First-principles data

The (100) surface of Zr3TiN4 in I4/mmm (6.7 Å film) was studied in LDA (remark: doubtful: it includes the strain energy of another functional's geometry), where its surface energy σ equals 1.78 J m-2.

Within r²SCAN, the (001) surface of orthorhombic perovskite SrNbO3 (film thickness 11.3 Å) is found to have a mean nearest-neighbour distance of 2.088 Å, a film thickness measured between the outermost atomic centers of 10.48 Å and a shortest interatomic distance of 1.840 Å.

Within r²SCAN, a Pt(In)^{×} center in cubic ZrPtPdIn in F-43m, #216 (supercell of 32 atoms) is found to have a DOS near EF (about ±0.4 eV) of 0.540 states/eV per atom.

Within r²SCAN, Pd substituting for Cu in ScAuCuGa in F-43m (1 in 8) is found to have a ΔE_sub of -0.89 eV.

A V(Sc)^{×} center (site 2 of 2) in trigonal ScAl2N3 in P3m1, #156 (supercell of 48 atoms) was studied in GW (G0W0 from r2SCAN), where its calculated maximum bandgap in the neighbourhood of the Fermi energy equals 1.784 eV and its calculated HOMO-LUMO gap equals 1.097 eV.

The (110) surface of tetragonal Ti2TaSn in P4/mmm, #123 (film thickness 9.6 Å) was studied in r2SCAN+rVV10 (remark: doubtful: it includes the strain energy of another functional's geometry), where its surface energy σ equals 1.98 J m-2.

Within r²SCAN, rhombohedral Y8PSe4S3 in R-3m, #166 is found to have an a-axis length of 7.967 Å and a c of 19.90 Å.

The (110) surface of MgGeN2 in I-42d (5.0 Å film) was studied in HSE, where its calculated Eg^dir equals 2.783 eV. In experiments on MgGeN2 (Pna21), the band gap is 4.28 eV (film, optical transmittance).

Within r²SCAN, the (010) surface of monoclinic In5NP2As2 in Cm, #8 (film thickness 8.2 Å) is found to have a mean nearest-neighbour distance of 2.388 Å, a film thickness measured between the outermost atomic centers of 6.945 Å and a shortest interatomic distance of 2.084 Å.

The (100) surface of CdHg4SeTe4 in Imm2 (9.1 Å film) was studied in r²SCAN, where its surface energy σ equals 0.17 J m-2.

A thin (101)-oriented layer of Nb4CrSi3 (t ≈ 9 Å, outermost Nb atoms replaced with Hf) was studied in GGA-PBEsol, where its mean nearest-neighbour distance equals 2.496 Å, its thickness between the outermost atoms equals 7.947 Å and its distance from a substituted site to the nearest host atom in the film equals 2.638 Å.

C substituting for N in Ta3Zn2N in P4132 (1 in 4) was studied in vdW-DF3-opt2, where its ΔE_sub equals 1.61 eV.

Within HISS, CaLa2RhS2O4 in P-1 is found to have a magnetic moment of 0.10 Bohr magnetons per atom.

A neutral Ga-on-Ru antisite in MgSc4RuGa2 in R-3m (32-atom cell, from the pure elements) was studied in r2SCAN+rVV10, where its ΔEf equals -0.35 eV.

Within r²SCAN, a Mg(Au) center in tetragonal Na3AuO2 in P4_2/mnm, #136 (1 in every 8 substituted) is found to have a net spin magnetic moment per cell of 1 μB and a highest spin moment of any atom of 0.035 μB.

The (010) surface of MnAlSi in Pnma (7.6 Å film) was studied in r²SCAN (remark: doubtful: it includes the strain energy of another functional's geometry), where its surface energy σ equals 2.12 J m-2.